First-principles data

Calculations on tetragonal AlNaGe in #129 with r2SCAN meta-GGA yield a cell volume per atom of 21.1 A^3/atom. Measurements on AlNaGe (P4/nmm) find a volume of 21.46 Å³/atom (diffraction).
With DFT (PBEsol), we obtain for orthorhombic silicon carbide in #44 a cell volume per atom of 11.2 A^3/atom. In the lab, SiC (51-layer polytype, R3m) shows a volume of 10.34 Å³/atom (diffraction).
Calculations on hexagonal CuMgP in #194 with PET-OMat-S (machine-learned potential) yield a cell volume per atom of 15.6 A^3/atom.
With DFT (PBEsol), we obtain for rock-salt silver(I) bromide in #225 a cell volume per atom of 22.8 A^3/atom. Measurements on it find a volume of 24.07 Å³/atom (diffraction).
With LAK, we obtain for Sc3BPb in Pm-3m a cell volume per atom of 21.2 A^3/atom. In the lab, Sc3BPb (Pm-3m) shows a volume of 19.75 Å³/atom (diffraction).
Calculations on cadmium telluride (under biaxial strain of -1.5% in the (001) plane) with DFT (PBE) yield a cell volume per atom of 35.9 A^3/atom. As measured, unstrained CdTe (F-43m) has a volume of 34.01 Å³/atom (diffraction).
With DFT (PBE), we obtain for zinc-blende InP in F-43m (+2.4% uniaxial strain along [111]) a cell volume per atom of 26.8 A^3/atom. Experiment gives unstrained InP (F-43m) a volume of 25.03 Å³/atom (diffraction).
Calculations on tetragonal Al3AgPtRh in #99 with DFT (PBEsol) yield a cell volume per atom of 14.4 A^3/atom.
Calculations on tetragonal YTlSe2 in #140 with r2SCAN meta-GGA yield a cell volume per atom of 30.1 A^3/atom.
With DFT-LDA, we obtain for stishovite (SiO2) in P42/mnm a cell volume per atom of 7.7 A^3/atom. Experimentally, SiO2 (P42/mnm) has a volume of 7.75 Å³/atom (diffraction).
Calculations on CaCu5-type Cu5Y with DFT-LDA yield a cell volume per atom of 13.7 A^3/atom. In experiments on it, the volume is 14.81 Å³/atom (diffraction).
With PET-OMAD-S (machine-learned potential), we obtain for cubic ordered Zr0.25Ti0.75N in #221 a cell volume per atom of 10.0 A^3/atom.
With LAK, we obtain for antifluorite disodium oxide a cell volume per atom of 13.8 A^3/atom. In experiments on Na2O (Fm-3m), the volume is 14.25 Å³/atom (diffraction).
With DFT (PBE), we obtain for monoclinic thallium bismuth telluride in #12 a cell volume per atom of 36.1 A^3/atom.
With PET-MAD-S 1.6+D3(BJ) (machine-learned potential), we obtain for Al4SbP3 in P-43m a cell volume per atom of 22.3 A^3/atom.
With PET-OMAD-S (machine-learned potential), we obtain for tetragonal ordered Ga0.5Al0.5N in #122 a cell volume per atom of 10.9 A^3/atom.
Calculations on bcc metallic lithium (under biaxial strain of -3% in the (001) plane) with r2SCAN meta-GGA yield a cell volume per atom of 20.9 A^3/atom. As measured, unstrained Li (Im-3m) has a volume of 21.05 Å³/atom (20 K, diffraction).
With DFT (PBEsol), we obtain for trigonal HgAs2O6 in #162 a cell volume per atom of 11.6 A^3/atom. Measurements on it find a volume of 11.28 Å³/atom (293 K, diffraction).
Calculations on rhombohedral aluminum in #166 with PET-OMAD-S (machine-learned potential) yield a cell volume per atom of 23.1 A^3/atom. In the lab, Al (Fm-3m) shows a volume of 16.60 Å³/atom (diffraction).
Calculations on B1 yttrium arsenide (under biaxial strain of -3% in the (001) plane) with optB86b-vdW yield a cell volume per atom of 23.0 A^3/atom. Measurements on unstrained YAs (Fm-3m) find a volume of 24.21 Å³/atom (diffraction).
With r2SCAN meta-GGA, we obtain for cubic AuLi3 in #225 (uniaxial strain ε = +3% along [001]) a cell volume per atom of 15.3 A^3/atom. When unstrained AuLi3 (Fm-3m) is measured, the volume is 15.64 Å³/atom (diffraction).
With DFT (PBE), we obtain for hcp zinc a cell volume per atom of 15.3 A^3/atom. In experiments on it, the volume is 15.21 Å³/atom (diffraction).
With r2SCAN meta-GGA, we obtain for tetragonal ZnSr2As2 in #139 a cell volume per atom of 32.0 A^3/atom.
Calculations on trigonal ordered Cd0.5Zn0.5Se0.5Te0.5 in #156 with DFT-LDA yield a cell volume per atom of 26.8 A^3/atom.